Simulation summary

[DFT-LDA] AlIn2P3 (P3m1, No. 156): volume = 23.2 Å³ per atom
[PBE+rVV10L] TiSi (Cmmm, No. 65), uniaxial [001] strain of -2.4%: volume = 14.4 Å³ per atom
[GGA-PBEsol] SnN (Fm-3m, No. 225): volume = 14.1 Å³ per atom
[rev-vdW-DF2] Zn2MgO3 (P3m1, No. 156): electron effective mass = 0.21 electron masses
[GGA-PBEsol] OsNbLi2O6 (R3, No. 146): magnetic moment = 0.21 μB per atom
[GGA-PBE] NiPdGe2 (P21/m, No. 11), (001) biaxial strain, ε = +0.5%: volume = 15.3 Å³ per atom
[PET-OMat-S (machine-learned potential)] NbMoRu6 (P4/mmm): lowest optical phonon at the zone centre (negative if imaginary) = 117.5 cm⁻¹
[LDA (VWN)] Cd3Mo (Pm-3m, No. 221): density of states within about 0.2 eV of the Fermi level = 0.587 states/eV per atom, mean Fermi velocity = 2.701 10⁵ m/s
[GGA-PBEsol] rock-salt TiN (Fm-3m), -1% uniaxial strain along [001]: density = 5.561 g/cm³, mean distance to the nearest neighbour = 2.082 Å, shortest distance from Ti to its first shell of neighbours = 2.082 Å, longest distance from Ti to its first shell of neighbours = 2.106 Å, mean transverse strain = 0.156 %; vs lab value: unstrained TiN (face-centred cubic, Fm-3m): density 5.43 g/cm³
[r2SCAN+rVV10] defect chalcopyrite HgGa2Se4 (I-4): theoretical smallest direct gap = 1.385 eV; vs lab value: smallest direct gap 1.95 eV (thiogallate, 300 K, optical)
[HSEsol] antifluorite Mg2Ge (Fm-3m): theoretical smallest direct gap = 1.712 eV; vs lab value: smallest direct gap 1.64 eV (antifluorite, E0 transition at k = 0, tentative assignment, electroreflectance)
[r2SCAN0] SnTiPb2O6 (Pmm2, No. 25), +1.5% biaxial strain parallel to (010), zero out-of-plane strain: theoretical band gap = 3.97 eV
[PBE+U] IrGdC4 (Pbam, No. 55): lattice constant a = 8.247 Å, lattice constant b = 11.91 Å, lattice constant c = 3.347 Å
[GGA-PBE] ordered Ga0.5Al0.5N (R3m, No. 160) (remark: without LO-TO splitting): highest zone-center phonon = 692 cm⁻¹
[r2SCAN meta-GGA] CdK4AsP (R3m, No. 160): lowest optical phonon at the zone centre (negative if imaginary) = 44.44 cm⁻¹
[HSE06 hybrid DFT] WMoS4 (P-6m2), +2% biaxial strain in the (0001) plane, other dimensions held: theoretical band gap = 1.13 eV; vs lab value: unstrained WMoS4 (alloy, P63/mmc): band gap 1.4 eV (photoluminescence at ambient conditions)
[GGA-PBE] LaAlO3 (P3m1) (remark: doubtful): hole mass (harmonic mean over directions) = 1.156 m_e
[PBE0@PBE] Na2SO (P31m, No. 157), +2% biaxial strain parallel to (0001), zero out-of-plane strain: theoretical band gap = 3.10 eV
[GGA-PBE] CaCO3 (Pnma, No. 62): longest distance from Ca to its first shell of neighbours = 2.393 Å
[GGA-PBEsol] hexagonal CdSe: density = 5.624 g/cm³, mean distance to the nearest neighbour = 2.636 Å, lattice constant a = 4.308 Å, lattice constant c = 7.031 Å, mean distance from the Cd site to its 4 nearest neighbours = 2.638 Å; vs lab value: density 5.66 g/cm³ (cadmoselite, wurtzite type, X-ray density), a = 6.05 Å
[Vashishta (force field)] 21R-SiC (R3m), +0.75% uniaxial strain along [0001]: energy relative to the unstrained cell = 0.649 meV/atom, uniaxial stress, positive in tension = 2.697 GPa
[r2SCAN+D4] ordered Mg0.5Cd0.5O (P3m1, No. 156): volume = 13.9 Å³ per atom
[r2SCAN meta-GGA] CeTl3F6 (Fm-3m, No. 225), 2 GPa: magnetic moment = 0.09 μB per atom
[PBE+D3(BJ)] SnCuBaO4 (I4mm, No. 107), 10 GPa: theoretical band gap = 0.00 eV